First-principles data

## TaNbB4 (space group Pmma), 2 + 2 superlattice
r²SCAN results
volume: 9.2 Å³ per atom

## CuGa2PSe2 (space group I-4m2)
GGA-PBEsol results
volume: 21.0 Å³ per atom

## HfTi2Fe6Sn3 (space group Immm)
HISS results
volume: 13.5 Å³ per atom

## Ti3Ge4Si2 (space group C222)
PET-MAD-S 1.6 (machine-learned potential) results
volume: 15.1 Å³ per atom

## SrGaSi (space group P-6m2)
r²SCAN results
volume: 23.9 Å³ per atom

## K2NaIrH6 (space group Fm-3m)
OFR2 results
volume: 12.6 Å³ per atom

## B20 NiSi (space group P213), +1.2% uniaxial strain along [111]
HSE results
volume: 11.2 Å³ per atom
experiment: unstrained NiSi (Pnma): volume = 12.09 Å³/atom (diffraction)

## BaMgB2O5 (space group C2), -1% biaxial strain in the (100) plane
SevenNet-0+D3(BJ) (machine-learned potential) results
volume: 13.0 Å³ per atom

## NaBiTi2O6 (space group P4mm)
HSE results
volume: 12.9 Å³ per atom

## YCuSn (space group P63mc)
HISS+SOC results
volume: 21.5 Å³ per atom

## Ta3Nb3Ir2 (space group R32)
MACE-MPA-0 (machine-learned potential) results
volume: 17.2 Å³ per atom

## Pb4GeSn3 (space group P-43m)
GGA-PBEsol results
volume: 36.4 Å³ per atom

## Zn6SeSTe4 (space group I222), -1.6% biaxial strain in the (010) plane
GGA-PBEsol results
volume: 22.5 Å³ per atom

## B2PAs (space group P-4m2), +1.5% biaxial strain in the (100) plane
r²SCAN results
volume: 13.0 Å³ per atom

## Cd4HgS4Se (space group R3m)
HSE results
volume: 26.3 Å³ per atom

## Al5P2As3 (space group I-4m2)
r2SCAN+D4 results
volume: 21.7 Å³ per atom

## YCo4Ga (space group F-43m), -1% uniaxial strain along [001]
PET-OMat-S (machine-learned potential) results
volume: 13.8 Å³ per atom

## CdGaSbS (space group R3m), -2.4% biaxial strain in the (11-20) plane
HSE results
volume: 26.4 Å³ per atom

## SrHgIn2Ge (space group I4mm), -2.4% biaxial strain in the (110) plane
r²SCAN results
volume: 26.0 Å³ per atom

## SrNiGa3 (space group I4mm)
SCAN results
volume: 19.0 Å³ per atom

## Al2NP (space group Pmc21), -3% biaxial strain in the (010) plane
r²SCAN results
volume: 14.2 Å³ per atom

## RhInSn (space group Ima2)
r²SCAN results
volume: 19.8 Å³ per atom

## SrAu2Ge2 (space group I4/mmm)
TPSS results
volume: 22.4 Å³ per atom
experiment: volume = 21.05 Å³/atom (diffraction)

## PdIn (space group Pm-3m), +0.75% uniaxial strain along [111]
GGA-PBEsol results
volume: 17.2 Å³ per atom

## BaSrTe2 (space group P4/mmm), +1% uniaxial strain along [001]
r²SCAN results
volume: 41.4 Å³ per atom

## LaIrPt (space group Imma)
optB88-vdW results
volume: 20.0 Å³ per atom

## SrCaAg2Ga2 (space group P-3m1)
optPBE-vdW results
volume: 24.5 Å³ per atom

## LuRuIrGa2 (space group I-4m2)
HSE results
volume: 17.6 Å³ per atom

## Cu2CdSnSSe3 (space group Cm), +1% uniaxial strain along [010]
MACE-MPA-0 (machine-learned potential) results
volume: 24.5 Å³ per atom

## Y2ZnTiO6 (space group R-3)
r²SCAN results
volume: 11.6 Å³ per atom

## Ba2Au2SnSbGe4 (space group Amm2)
PET-OMat-S (machine-learned potential) results
volume: 25.7 Å³ per atom

## Li4SrSb2 (space group R-3m)
B1WC results
volume: 22.6 Å³ per atom